Within optB88-vdW, delta-tungsten mononitride is found to have a volume of 10.3 Å3/atom. Measurements on WN (P-6m2) find a volume of 10.23 Å³/atom (diffraction).
Within DFT-r2SCAN, WO3 (tungstia) [Pm-3m] (+1.2% [111] uniaxial strain) is found to have a volume of 13.8 Å3/atom. When unstrained WO3 (P21/c) is measured, the volume is 13.22 Å³/atom (diffraction).
Within DFT-PBE, GeSi3 [Pm] ((001)-plane biaxial strain: -1.5%) is found to have a distance from germanium to the furthest atom in its first coordination sphere of 2.437 Å and a lattice strain Δd/d_0 of the (001) planes of 0.617 %.
Eu2SeTe [R-3m] (-1.6% biaxial strain in the (0001) plane) was studied in SevenNet-l3i5 (machine-learned potential), where its volume equals 31.8 Å3/atom.
Within DFT (LDA), In2GaAl3P6 [P3m1] (remark: doubtful: it includes the strain energy of another functional's geometry) is found to have a formation enthalpy of -0.40 eV/atom.
Within DFT-PBEsol, a sheet of Bi2Te2Se (+2.4% biaxial strain in its plane) is found to have a lowest zone-centre optic mode frequency (negative when imaginary) of 34.79 cm⁻¹.
BaCuTiO4 [I4mm] (pressurized to 8 GPa) was studied in DFT-PBE (remark: doubtful), where its density of states within about 0.2 eV of the Fermi energy equals 0.093 states/eV per atom.
Within DFT-PBE, GaAl2P3 [I-4m2] (remark: doubtful: it includes the strain energy of another functional's geometry) is found to have a ΔE relative to the C222 configuration of -0.294 meV/atom.